Simulation summary

ordered Ga0.25Al0.75N (P-4m2) (-1% biaxial strain parallel to (100)) was studied in PBEsol (remark: without LO-TO splitting), where its highest zone-center phonon frequency equals 822 cm-1.

white tin (tin) (+2% biaxial strain parallel to (110)) was studied in LDA, where its density of states within about 0.2 eV of the Fermi level equals 0.511 states/eV per atom, its mean Fermi velocity equals 11.93 10⁵ m/s, its Drude plasma energy (mean over directions) equals 8.971 eV, its resistivity times mean free path, ρλ (mean over directions) equals 8.575 10⁻¹⁶ Ω m², its energy relative to the unstrained cell equals 7.047 meV/atom and its mean in-plane stress, positive in tension equals 2.060 GPa.

La2Zn2AsSbO2 (P4mm) (+1.6% biaxial strain parallel to (001)) was studied in HSE06, where its computed band gap equals 0.79 eV.

Mg3La3Sc3CdIn2 (Imm2) was studied in HSE06, where its density of states within about 0.4 eV of the Fermi level equals 0.625 states/eV per atom and its energy of mixing from MgLaScIn and MgLaScCd in the F-43m structure equals -4.102 meV/atom.

As measured, unstrained CdO (rocksalt, Fm-3m) has a highest zone-centre phonon of 262 cm⁻¹ (infrared measurements). Within r2SCAN, wurtzite cadmium oxide (+4.5% biaxial strain parallel to (10-10)) (remark: without LO-TO splitting) is found to have a highest zone-center phonon frequency of 444 cm-1.

Within PBEsol, Be2Si2N3Sb (C2) is found to have a volume of 13.7 Å³/atom.

Within MACE-MPA-0 (machine-learned potential), Y2Ag2Ga (Cmmm) (lattice parameters set to Y2Cu2Ga values) (remark: without LO-TO splitting) is found to have a highest zone-center phonon frequency of 226 cm-1.

Hg3PbS4 (P-43m) was studied in MS1 (remark: doubtful: the cell and its end members may not have kept one structure), where its energy of mixing from HgS and PbS in the F-43m structure equals 20.12 meV/atom.

Within HSE06, Cu3SbTe2S2 (Cmm2) is found to have a volume of 23.6 Å³/atom.

TaIr2Ga (I4/mmm) was studied in PBEsol (remark: without LO-TO splitting), where its highest zone-center phonon frequency equals 206 cm-1.

In2SnTeO8 (Cmmm) was studied in rev-vdW-DF2, where its formation energy equals -1.57 eV/atom.

Cu3As (P6322) was studied in LDA, where its computed band gap equals 0.00 eV.